Computed values

DFT-PBEsol gives ThNi2Ge2 (I4/mmm) (+0.75% biaxial strain in the (001) plane) a mean atomic volume of 16.5 A^3/atom. PBE+D3(BJ) gives RbPbI₂Br (Pmmm, No. 47) (P = 2 GPa) a mean atomic volume of 38.9 A^3/atom. DFT-PBE predicts that Zn₃P₂ (Pn3̄m, No. 224) has a mean atomic volume of 18.6 A^3/atom. In experiments on Zn3P2 (P42/nmc), the volume is 18.59 Å³/atom (diffraction). DFT-PBEsol gives TiNiCu₂Al₈ (P422, No. 89) ((110)-plane biaxial strain: -2.4%) a mean atomic volume of 14.8 A^3/atom.